Computed values

SnGeTe2 (R-3m), +2% uniaxial strain along [11-20] | PBEsol | theoretical band gap 0.00 eV
mercury zinc tin phosphide HgZn2Sn3P6 (P-4m2), -1% biaxial strain in the (110) plane | PET-MAD-S 1.6 (machine-learned potential) | strain energy E_s 1.509 meV per atom | mean in-plane stress σ_∥ (positive = tensile) -0.994 GPa
ordered WSe0.25S1.75 (R3m), -1% biaxial strain in the (0001) plane | HSE06@PBE | theoretical minimum direct energy gap 1.996 eV
Ag (R-3m) | PBE | theoretical band gap 0.00 eV; vs measured: Ag (phase not stated): band gap 0 eV (a metal, no gap)
Mo3Mn3IrAu intermetallic (Pm) | LDA | average distance from the Au site to its 12 nearest neighbors 2.701 Å
MnFe5Co (Cm), +1.5% biaxial strain in the (100) plane | PBE | volume 11.7 Å³ per atom
ordered W0.5Mo0.5O3 (Imma), +1% biaxial strain in the (100) plane, other dimensions held | r²SCAN | strain energy E_s 2.981 meV per atom | mean in-plane stress σ_∥ (positive = tensile) 3.725 GPa
tin oxide SnO (Cmce), started as Cmc21 | vdW-DF | volume 21.3 Å³ per atom; vs measured: SnO (P4/nmm): volume 18.13 Å³/atom (296 K, diffraction)
GeBi3SbS7 (P3m1), -1% biaxial strain in the (0001) plane | rev-vdW-DF2 | volume 24.4 Å³ per atom
aluminum lutetium oxide AlLuO3 (P-3m1) | PBE | formation energy per atom -2.95 eV/atom
BiAlO3 (R3m), +3% biaxial strain in the (0001) plane | PBE+D3(BJ) | volume 11.8 Å³ per atom
FeCoAgPb (F-43m), at 12 GPa | r²SCAN | net magnetic moment μ 1.09 μB per atom
Be4ReGa intermetallic (F-43m), +2% uniaxial strain along [111] | SevenNet-l3i5 (machine-learned potential) | strain energy E_s -1.663 meV per atom | tension-positive uniaxial stress -0.499 GPa
ruthenium germanide RuGe (Pm-3m) | MS2 | volume 13.5 Å³ per atom
ordered TiSi0.75Ge0.25 (Fmmm) | r²SCAN | formation energy per atom -0.50 eV/atom
Hf2ZrSiO8 (I-4m2), -0.75% biaxial strain in the (001) plane | PET-OMat-S (machine-learned potential) | strain energy E_s 1.551 meV per atom | mean in-plane stress σ_∥ (positive = tensile) -2.683 GPa
SbBN2 (Amm2), on the lattice of AlBN2 | LDA | electronic density of states near the Fermi level (within about 0.4 eV) 0.310 states/eV per atom
Cu3TaAs2I2 (Cmm2) | PET-MAD-S 1.6 (machine-learned potential) | volume 25.4 Å³ per atom
Hf2ZrS2Se4 (Cm), at 2 GPa | SCAN | theoretical band gap 0.63 eV
CoZrP2 (P4/nmm), +3% uniaxial strain along [001] | LDA | theoretical band gap 0.00 eV
Sn4S3Se5 (Cm), +2% biaxial strain in the (100) plane, other dimensions held | PBE+D3(BJ) | theoretical minimum direct energy gap 0.644 eV
magnesium zinc oxide MgZn5O6 (P31m), -2.25% biaxial strain in the (0001) plane, other dimensions held | HSE06@PBE | theoretical minimum direct energy gap 2.955 eV
Hf3GeSi2N8 (Pm) | PBEsol | average distance from the Hf site to its 4 nearest neighbors 2.016 Å
magnesium hafnium oxide Mg3Hf2O7 (Cmc2_1), +4.5% biaxial strain in the (001) plane | r²SCAN | electron band mass 0.43 m0